Computed values

Cr$_{3}$Nb$_{2}$TaN$_{6}$ in P31m | PET-OMat-S (machine-learned potential) | heat of formation: -0.6 eV per atom
antiperovskite PbCa$_{3}$O in Pm$\bar{3}$m | LAK | heat of formation: -1.7 eV per atom
c-boron phosphide | r²SCAN+rVV10 | heat of formation: -0.5 eV per atom; vs observed: formation enthalpy = -29 kcal/mol (cubic, 295 K, from violet phosphorus)
potassium hexafluorogermanate in P$\bar{3}$m1 | PET-MAD-S 1.6+D3(BJ) (machine-learned potential) | heat of formation: -3.1 eV per atom; vs observed: formation enthalpy = -2603 kJ/mol (at 298 K, by solution calorimetry)
wurtzite magnesium oxide in P6$_{3}$mc | PBE (remark: doubtful: it includes the strain energy of another functional's geometry) | heat of formation: -2.5 eV per atom; vs observed: MgO (periclase, Fm-3m): formation enthalpy = -143.84 kcal/mol
BaSrTa<sub>2</sub>N<sub>2</sub>O<sub>4</sub> in I-42m, No. 121 | MACE-MPA-0 (machine-learned potential) | heat of formation: -2.4 eV per atom
MgCd4ZnSe6 in Pm | BLYP (remark: doubtful: it includes the strain energy of another functional's geometry) | heat of formation: -0.8 eV per atom
TiZrHfN$_{3}$ in P3m1 | PET-MAD-S 1.6 (machine-learned potential) | heat of formation: -1.9 eV per atom